{"compound": "CaZnO2", "space_group": "C2/m, No. 12", "method": "r2SCAN", "calculated lowest direct bandgap [eV]": 3.587}
{"compound": "ordered Hf0.5Zr0.25Ti0.25O2", "space_group": "I-4, No. 82", "system": "+1.2% isotropic strain within the (100) plane", "method": "HSE06", "calculated lowest direct bandgap [eV]": 5.290}
{"compound": "lithium hexafluorobismuthate", "space_group": "R-3, No. 148", "method": "PBEsol", "mean atomic volume [Å³ per atom]": 13.6, "experimental value": "volume 13.55 Å³/atom (diffraction)"}
{"compound": "orthorhombic barium dichloride", "space_group": "Pnma, No. 62", "method": "PBEsol", "wavenumber of the lowest-lying optical phonon at the Brillouin zone centre (negative if imaginary) [cm^-1]": 33.18, "mean clamped-ion dielectric constant": 3.386, "polarization-averaged long-wavelength refractive index": 1.840, "experimental value": "refractive index 1.73 (α, at 589 nm)"}
{"compound": "Fe15Co", "space_group": "Pm-3m", "system": "-1% uniaxial strain along [001]", "method": "MACE-MPA-0 (machine-learned potential)", "elastic strain energy [meV per atom]": 0.706, "uniaxial stress (tension positive) [GPa]": -1.931}
{"compound": "Sc2GeSiO7", "space_group": "Cm", "system": "at 8 GPa", "method": "PBE", "a-axis length [Å]": 6.436, "unit cell dimension b [Å]": 8.506, "length of lattice vector c [Å]": 4.786, "calculated density [g/cc]": 3.917, "mean nearest-neighbour distance [Å]": 1.746, "minimum first-shell coordination distance d_min of O [Å]": 1.604}
{"compound": "Bi2RuFeO6", "space_group": "R3, No. 146", "system": "+2% isotropic strain within the (0001) plane", "method": "PBEsol", "remark": "doubtful: the average over energy may be far from the value at the Fermi level itself, and can even change the other way", "near-Fermi-level density of states (DOS, window half-width ≈ 0.2 eV) [states/eV per atom]": 0.658}
{"compound": "Hf5Se7Te3", "space_group": "P3m1", "system": "+2.25% shear strain between [11-20] and [0001]", "method": "PBE+D3(BJ)", "mean nearest-neighbour distance [Å]": 2.706, "minimum first-shell coordination distance d_min of Hf [Å]": 2.650, "largest Hf–ligand distance in the first coordination shell [Å]": 2.881}
{"compound": "titanium orthosilicate", "space_group": "P2, No. 3", "system": "[010] axis strained by +2.25%, remaining dimensions unchanged", "method": "PBE0", "calculated lowest direct bandgap [eV]": 6.454}
{"compound": "calcium carbonate", "space_group": "Pnma, No. 62", "system": "+2.4% isotropic strain within the (001) plane", "method": "r2SCAN", "calculated band-gap energy [eV]": 5.53}
{"compound": "R8 Ge", "space_group": "R-3", "system": "+1.6% biaxial strain in the (0001) plane", "method": "Tersoff (force field)", "elastic strain energy [meV per atom]": 2.205, "average of the two in-plane principal stresses (tension taken as positive) [GPa]": 6.425}
{"compound": "ZrWN2", "space_group": "P-6, No. 174", "system": "-3% isotropic strain within the (0001) plane", "method": "PBEsol", "mean atomic volume [Å³ per atom]": 11.1}
{"compound": "LaCu2InO4", "space_group": "C2/m, No. 12", "system": "-2% isotropic strain within the (001) plane", "method": "PBE", "mean atomic volume [Å³ per atom]": 16.1}
{"compound": "ordered Zr0.25Ti0.75Si", "space_group": "Pm, No. 6", "system": "+0.75% isotropic strain within the (001) plane", "method": "LDA", "near-Fermi-level density of states (DOS, window half-width ≈ 0.2 eV) [states/eV per atom]": 0.307}
{"compound": "Ga2Al2N3As", "space_group": "Cm", "system": "+3% biaxial strain in the (010) plane", "method": "revPBE", "calculated band-gap energy [eV]": 0.00}
{"compound": "PtCuAl4", "space_group": "P4/mmm", "method": "EAM (force field)", "remark": "without LO-TO splitting", "top zone-centre optical mode [cm^-1]": 331}